compound  symmetry  system  theory  remark  result  experimental value
trigonal WMoS<sub>3</sub>Se  P-3m1, No. 164  -  r2SCAN+D3(BJ)  -  unit cell dimension a 3.199 angstrom; c-axis length 25.11 angstrom  -
V5Si3  I4/mcm  -  DFT (r2SCAN)  -  unit cell dimension a 9.352 angstrom; c-axis length 4.695 angstrom; mass density 5.483 g/cm^3; average nearest-neighbor distance ⟨d<sub>NN</sub>⟩ 2.440 angstrom; smallest interatomic separation 2.348 angstrom  a = 9.429, c = 4.756 Å (diffraction), density = 5.27 g/cm³ (specific gravity)
tetragonal Mg<sub>3</sub>Pd<sub>12</sub>Ag  P4/mmm, No. 123  -  DFT (r2SCAN)  -  unit cell dimension a 3.940 angstrom; c-axis length 15.71 angstrom  -
monoclinic La<sub>2</sub>CrO<sub>6</sub>  C2/c, No. 15  S at the O position (SO) (site 3 of 3), substituted fraction x = 1/24  hybrid DFT (HSE06)  -  unit cell dimension a 14.68 angstrom; lattice constant b 4.415 angstrom; c-axis length 8.746 angstrom; ⟨d<sub>NN</sub>⟩ (dopant site, 5-fold coordination) 2.810 angstrom; relative change in mean atomic volume 4.861 %  -
Sc6SbSe5  C2/m  -  DFT (r2SCAN)  -  unit cell dimension a 6.782 angstrom; lattice constant b 11.73 angstrom; c-axis length 6.785 angstrom  -
monoclinic ordered Mg<sub>0.2</sub>Cd<sub>0.8</sub>S  Cm, No. 8  Cl at the S position (ClS) (site 2 of 5), substituted fraction x = 1/15  DFT (r2SCAN)  -  unit cell dimension a 7.212 angstrom; lattice constant b 4.165 angstrom; c-axis length 17.12 angstrom; ⟨d<sub>NN</sub>⟩ (dopant site, 4-fold coordination) 2.756 angstrom; relative change in mean atomic volume 2.390 %  -
Mn2CoSn  F-43m  Zn substituting for Mn (next to 4 Co and 4 Mn), 1 in 16  DFT (PBEsol)  doubtful: the cells may be in different spin or electronic states, so their differences needn't come from the stated change  unit cell dimension a 5.957 angstrom; ⟨d<sub>NN</sub>⟩ (dopant site, 8-fold coordination) 2.612 angstrom; relative change in mean atomic volume 2.047 %  -
orthorhombic Ga<sub>3</sub>AlPAs<sub>3</sub>  Pmm2, No. 25  Si at the Al position (SiAl), substituted fraction x = 1/4  DFT (r2SCAN)  -  unit cell dimension a 3.994 angstrom; lattice constant b 7.941 angstrom; c-axis length 5.589 angstrom; ⟨d<sub>NN</sub>⟩ (dopant site, 4-fold coordination) 2.361 angstrom; relative change in mean atomic volume 0.063 %  -
Co7Ni2Cu  P3m1  -  DFT (r2SCAN)  -  unit cell dimension a 2.471 angstrom; c-axis length 20.29 angstrom  -
cubic VMn<sub>2</sub>Co  Fm-3m, No. 225  -  DFT (r2SCAN)  doubtful  unit cell dimension a 5.850 angstrom; mass density 7.291 g/cm^3; average nearest-neighbor distance ⟨d<sub>NN</sub>⟩ 2.533 angstrom; smallest interatomic separation 2.533 angstrom  -
hexagonal Ti<sub>4</sub>InC<sub>2</sub>P  P-6m2, No. 187  -  DFT (r2SCAN)  -  unit cell dimension a 3.158 angstrom; c-axis length 12.81 angstrom  -
Mg2Mo3O8  P63mc  Fe substituting for Mg (4-fold site), 1 in 4  DFT (r2SCAN)  doubtful: this method may have relaxed the cell to another structure than the given one  unit cell dimension a 5.742 angstrom; c-axis length 10.38 angstrom; ⟨d<sub>NN</sub>⟩ (dopant site, 4-fold coordination) 1.866 angstrom; relative change in mean atomic volume 0.064 %  -
orthorhombic MgVO<sub>3</sub>  Cmcm, No. 63  Mo at the Mg position (Mo<sub>Mg</sub>), x_Mo = 25%  DFT (r2SCAN)  -  unit cell dimension a 5.248 angstrom; lattice constant b 10.08 angstrom; c-axis length 5.356 angstrom; ⟨d<sub>NN</sub>⟩ (dopant site, 5-fold coordination) 2.039 angstrom; relative change in mean atomic volume 2.190 %  -
TiCu2Al  Fm-3m  Sb substituting for Al, 1 in 8  DFT (PBEsol)  -  unit cell dimension a 5.990 angstrom; ⟨d<sub>NN</sub>⟩ (dopant site, 8-fold coordination) 2.702 angstrom; relative change in mean atomic volume 1.680 %  -
hexagonal ScPd<sub>2</sub>Zn<sub>3</sub>  P6/mmm, No. 191  Cd at the Zn position (CdZn), substituted fraction x = 1/18  DFT (r2SCAN)  -  unit cell dimension a 5.092 angstrom; c-axis length 4.320 angstrom; ⟨d<sub>NN</sub>⟩ (dopant site, 8-fold coordination) 2.675 angstrom; relative change in mean atomic volume 1.279 %  -
orthorhombic Hf<sub>2</sub>ZrTaSi<sub>2</sub>  Fmm2, No. 42  Nb at the Hf position (NbHf), substituted fraction x = 1/12  DFT (r2SCAN)  -  unit cell dimension a 5.181 angstrom; lattice constant b 9.039 angstrom; c-axis length 9.168 angstrom; ⟨d<sub>NN</sub>⟩ (dopant site, 15-fold coordination) 3.115 angstrom; relative change in mean atomic volume -0.532 %  -
tetragonal ordered In<sub>0.6</sub>Al<sub>0.4</sub>As  I-4m2, No. 119  -  DFT (r2SCAN)  -  unit cell dimension a 4.193 angstrom; c-axis length 29.70 angstrom  -
tetragonal TaPd<sub>2</sub>Cu  I4/mmm, No. 139  -  DFT (r2SCAN)  -  unit cell dimension a 3.866 angstrom; c-axis length 7.768 angstrom; mass density 13.08 g/cm^3; average nearest-neighbor distance ⟨d<sub>NN</sub>⟩ 2.734 angstrom; smallest interatomic separation 2.734 angstrom  -
rhombohedral MnPdTe  R3m, No. 160  Fe at the Mn position (FeMn), substituted fraction x = 1/8  DFT (PBEsol)  -  unit cell dimension a 4.362 angstrom; c-axis length 10.88 angstrom; ⟨d<sub>NN</sub>⟩ (dopant site, 4-fold coordination) 2.691 angstrom; relative change in mean atomic volume -0.599 %  -
monoclinic Ga<sub>7</sub>P<sub>3</sub>Sb<sub>4</sub>  Cm, No. 8  Cd at the Ga position (CdGa) (site 1 of 7), substituted fraction x = 1/21  DFT (r2SCAN)  -  unit cell dimension a 7.151 angstrom; lattice constant b 4.129 angstrom; c-axis length 24.02 angstrom; ⟨d<sub>NN</sub>⟩ (dopant site, 4-fold coordination) 2.712 angstrom; relative change in mean atomic volume 0.617 %  -
tetragonal LaSn<sub>2</sub>Sb  P4/mmm, No. 123  As at the Sb position (AsSb), substituted fraction x = 1/8  DFT (r2SCAN)  -  unit cell dimension a 4.651 angstrom; c-axis length 5.141 angstrom; ⟨d<sub>NN</sub>⟩ (dopant site, 12-fold coordination) 3.362 angstrom; relative change in mean atomic volume -0.739 %  -
La2PdSi3  Fmmm  -  DFT (r2SCAN)  -  unit cell dimension a 8.333 angstrom; lattice constant b 8.829 angstrom; c-axis length 14.39 angstrom  -
BaCu2S2  I4/mmm  -  DFT (r2SCAN)  -  unit cell dimension a 3.888 angstrom; c-axis length 12.63 angstrom  a = 3.91 Å
monoclinic Mg<sub>2</sub>ZnS<sub>3</sub>  Cc, No. 9  Cu at the Zn position (CuZn), substituted fraction x = 1/6  hybrid DFT (HSE06)  -  unit cell dimension a 6.856 angstrom; lattice constant b 11.80 angstrom; c-axis length 6.845 angstrom; ⟨d<sub>NN</sub>⟩ (dopant site, 4-fold coordination) 2.331 angstrom; relative change in mean atomic volume -0.348 %  -
AlB2-type ScB2  P6/mmm  O substituting for B, 1 in 16  DFT (r2SCAN)  -  unit cell dimension a 3.166 angstrom; c-axis length 3.506 angstrom; ⟨d<sub>NN</sub>⟩ (dopant site, 3-fold coordination) 2.071 angstrom; relative change in mean atomic volume 0.787 %  -
MnFe5Pd2  Cmmm  Cd substituting for Pd, 1 in 8  DFT (r2SCAN)  -  unit cell dimension a 8.367 angstrom; lattice constant b 8.489 angstrom; c-axis length 3.000 angstrom; ⟨d<sub>NN</sub>⟩ (dopant site, 14-fold coordination) 2.781 angstrom; relative change in mean atomic volume 0.858 %  -
orthorhombic ordered Zr<sub>1.25</sub>Ti<sub>0.75</sub>N  Pmm2, No. 25  -  DFT (r2SCAN)  -  unit cell dimension a 3.209 angstrom; lattice constant b 7.379 angstrom; c-axis length 7.500 angstrom  -
CsCl-type MnPd  -  Re at the Mn position (ReMn), substituted fraction x = 1/16  DFT (r2SCAN)  -  unit cell dimension a 3.109 angstrom; ⟨d<sub>NN</sub>⟩ (dopant site, 8-fold coordination) 2.730 angstrom; relative change in mean atomic volume 0.096 %  -
monoclinic HgSe  C2, No. 5  -  rev-vdW-DF2  doubtful  unit cell dimension a 7.479 angstrom; lattice constant b 4.318 angstrom; average nearest-neighbor distance ⟨d<sub>NN</sub>⟩ 2.572 angstrom; avg. distance from Hg to its 2 NNs 2.573 angstrom  -
elpasolite Cs<sub>2</sub>NaYbCl<sub>6</sub>  -  Sr at the Na position (SrNa), substituted fraction x = 1/4  DFT (PBEsol)  doubtful  unit cell dimension a 10.71 angstrom; relative change in mean atomic volume 3.233 %  -
monoclinic Ca<sub>2</sub>SnTe<sub>3</sub>  C2/m, No. 12  Bi at the Sn position (BiSn), substituted fraction x = 1/5  DFT (r2SCAN)  -  unit cell dimension a 7.857 angstrom; lattice constant b 13.58 angstrom; c-axis length 4.519 angstrom; ⟨d<sub>NN</sub>⟩ (dopant site, 6-fold coordination) 3.219 angstrom; relative change in mean atomic volume 0.417 %  -
tetragonal In<sub>2</sub>TiZnN  P4/mmm, No. 123  -  DFT (r2SCAN)  -  unit cell dimension a 4.712 angstrom; c-axis length 3.985 angstrom; mass density 6.697 g/cm^3; average nearest-neighbor distance ⟨d<sub>NN</sub>⟩ 2.357 angstrom; avg. distance from In to its 2 NNs 2.356 angstrom  -